crystal	space group	case	method	result	experimental value
TlSbTe2	R-3m	-	DFT (PBEsol)	cell parameter a 4.419 Å; unit cell dimension c 22.98 Å; density 7.451 g cm⁻³; mean distance to the closest neighbouring atom 3.133 Å	a = 4.439, c = 23.2 Å (F5_1), density = 7.34 g/cm³ (X-ray density)
CrB-type NbB	-	-	DFT (PBEsol)	cell parameter a 3.276 Å; length of lattice vector b 8.690 Å; unit cell dimension c 3.154 Å; density 7.674 g cm⁻³; mean distance to the closest neighbouring atom 2.137 Å	a = 3.297, b = 8.722, c = 3.165 Å (on the paper's own axes), density = 7.5 g/cm³
cubic NbC	-	at 3 GPa	DFT (PBEsol)	cell parameter a 4.436 Å; density 7.981 g cm⁻³; mean distance to the closest neighbouring atom 2.218 Å; shortest C–neighbor distance in the first coordination shell 2.218 Å; distance from carbon to the furthest atom in its first coordination sphere 2.218 Å; dilatation ΔV/V -0.909 %	NbC (NaCl type, Fm-3m) at ambient pressure: density = 7.76 g/cm³; NbC (face centered cubic, Fm-3m) at ambient pressure: a = 4.47 Å
hexagonal close-packed Na	-	-	DFT (PBEsol)	cell parameter a 3.685 Å; unit cell dimension c 6.191 Å; density 1.049 g cm⁻³; mean distance to the closest neighbouring atom 3.685 Å	a = 3.77, c = 6.15 Å (hcp), density = 1.009 g/cm³ (hcp, 5 K, X-ray)
vacancy-ordered double perovskite Rb2SnCl6	Fm-3m	at 0.5 GPa	r2SCAN meta-GGA	cell parameter a 10.05 Å; density 3.284 g cm⁻³; mean distance to the closest neighbouring atom 2.690 Å; shortest Rb–neighbor distance in the first coordination shell 3.555 Å; distance from rubidium to the furthest atom in its first coordination sphere 3.555 Å; dilatation ΔV/V -2.992 %	Rb2SnCl6 (K2PtCl6 type (J11), Fm-3m) at ambient pressure: a = 10.12 Å
LuAuGe	P6_3mc	at 8 GPa	DFT (PBEsol)	cell parameter a 4.312 Å; unit cell dimension c 6.791 Å; density 13.50 g cm⁻³; mean distance to the closest neighbouring atom 2.658 Å; shortest Lu–neighbor distance in the first coordination shell 2.856 Å; distance from lutetium to the furthest atom in its first coordination sphere 3.396 Å	LuAuGe (P63mc) at ambient pressure: a = 4.378, c = 7.114 Å (X-ray diffraction)
YGa2	P6/mmm	-	DFT (PBEsol)	cell parameter a 4.160 Å; unit cell dimension c 4.046 Å; density 6.253 g cm⁻³; mean distance to the closest neighbouring atom 2.648 Å; shortest Y–neighbor distance in the first coordination shell 3.140 Å; distance from yttrium to the furthest atom in its first coordination sphere 3.140 Å	a = 4.197, c = 4.094 Å (polycrystal, powder X-ray diffraction)
TaNb2C3	P-3m1	-	DFT (PBEsol)	cell parameter a 3.144 Å; unit cell dimension c 7.706 Å; density 10.14 g cm⁻³; mean distance to the closest neighbouring atom 2.216 Å	-
HfNbN2	P-6m2	-	DFT (PBEsol)	cell parameter a 3.025 Å; unit cell dimension c 5.503 Å; density 11.40 g cm⁻³; mean distance to the closest neighbouring atom 2.211 Å	-
hexagonal close-packed La	-	-	r2SCAN meta-GGA	cell parameter a 3.818 Å; unit cell dimension c 6.009 Å; density 6.083 g cm⁻³; mean distance to the closest neighbouring atom 3.726 Å; shortest La–neighbor distance in the first coordination shell 3.726 Å; distance from lanthanum to the furthest atom in its first coordination sphere 3.818 Å	La (double hcp, P63/mmc): density = 6.2 g/cm³ (298 K)
shandite-type Ni3Sn2S2	-	-1.2% uniaxial strain along [0001]	DFT (PBEsol)	cell parameter a 5.447 Å; unit cell dimension c 12.87 Å; density 7.193 g cm⁻³; mean distance to the closest neighbouring atom 2.310 Å; shortest Sn–neighbor distance in the first coordination shell 2.660 Å; distance from tin to the furthest atom in its first coordination sphere 2.814 Å	unstrained Ni3Sn2S2 (rhombohedral, R-3m): density = 6.97 g/cm³ (calculated from X-ray cell); unstrained Ni3Sn2S2 (shandite, rhombohedral, R-3m): a = 5.468, c = 13.192 Å (293 K, hexagonal setting, powder XRD)
ZnTe	F-43m	-	DFT (PBEsol)	cell parameter a 6.068 Å; density 5.736 g cm⁻³; mean distance to the closest neighbouring atom 2.628 Å; average distance d_avg from Te to the 4 nearest atoms 2.628 Å	a = 6.101 Å, density = 5.65 g/cm³
Ga2AlN3	P3m1	-1% biaxial strain in the (0001) plane	DFT (PBEsol)	cell parameter a 3.120 Å; unit cell dimension c 7.751 Å; density 5.295 g cm⁻³; mean distance to the closest neighbouring atom 1.909 Å; shortest Al–neighbor distance in the first coordination shell 1.887 Å; distance from aluminum to the furthest atom in its first coordination sphere 1.901 Å	-
ordered Sc0.5In0.5N	P3m1	+3.6% biaxial strain in the (0001) plane	DFT (PBEsol)	cell parameter a 3.657 Å; unit cell dimension c 4.706 Å; density 5.721 g cm⁻³; mean distance to the closest neighbouring atom 2.112 Å; shortest In–neighbor distance in the first coordination shell 2.112 Å; distance from indium to the furthest atom in its first coordination sphere 2.328 Å	-
O3-NaRhO2	R-3m	-	DFT (PBEsol)	cell parameter a 3.126 Å; unit cell dimension c 15.27 Å; density 6.088 g cm⁻³; mean distance to the closest neighbouring atom 2.141 Å	a = 3.097, c = 15.527 Å (diffraction)
periclase (MgO)	-	at 1.5 GPa	DFT (PBEsol)	cell parameter a 4.203 Å; density 3.605 g cm⁻³; mean distance to the closest neighbouring atom 2.102 Å; shortest Mg–neighbor distance in the first coordination shell 2.102 Å; distance from magnesium to the furthest atom in its first coordination sphere 2.102 Å; dilatation ΔV/V -0.932 %	MgO (fcc, Fm-3m) at ambient pressure: a = 4.212 Å (298 K); MgO (periclase, Fm-3m) at ambient pressure: density = 3.58 g/cm³ (298 K)